Hf2ZrSe6 (space group P-31m), P = 6 GPa
functional: r2SCAN+rVV10
remark: without LO-TO splitting
maximum zone-center phonon frequency (no LO-TO splitting): 251 cm^-1

L11 PtCu (space group R-3m), +1% [0001] uniaxial strain
functional: PET-OMat-S (machine-learned potential)
volume: 14.0 Å³/atom

Ta2W3CN4 (space group P-6m2)
functional: DFT (PBEsol)
remark: without LO-TO splitting
maximum zone-center phonon frequency (no LO-TO splitting): 711 cm^-1

cubic CsSnBr3
functional: DFT (r2SCAN)
lattice constant a: 5.842 Å
mass per unit volume: 4.093 g/cm3
average nearest-neighbor distance: 3.163 Å
expt.: a = 5.803 Å (cubic perovskite, 300 K, powder XRD)

HfZr2O6 (space group C2), +2.4% [100] uniaxial strain
functional: GLLB-SC
conduction-band effective mass: 0.68 m_e

Mo2SSe3, sheet, +1.6% biaxial strain in its plane
functional: DFT (LDA)
calculated minimum direct band gap: 1.484 eV

Ti4MoCAs4 (space group P3m1)
functional: DFT (PBE)
remark: doubtful
volume: 15.6 Å³/atom

ordered GaSb0.75As0.25 (space group P-43m)
functional: PET-MAD-S 1.6 (machine-learned potential)
ΔE_f: -0.27 eV atom⁻¹

D022 NbAl3, +2.25% [110]/[001] shear strain
functional: PET-OMat-S (machine-learned potential)
remark: without LO-TO splitting
maximum zone-center phonon frequency (no LO-TO splitting): 351 cm^-1

AgHgAsTe3 (space group Cc)
functional: DFT (r2SCAN)
volume: 30.8 Å³/atom

Li2O (space group Pn-3m)
functional: MACE-MPA-0 (machine-learned potential)
volume: 12.7 Å³/atom
expt.: Li2O (Fm-3m): volume = 8.18 Å³/atom (diffraction)

TiGeO4 (space group F-43m)
functional: DFT (PBE)
remark: doubtful
conduction-band effective mass: 3.34 m_e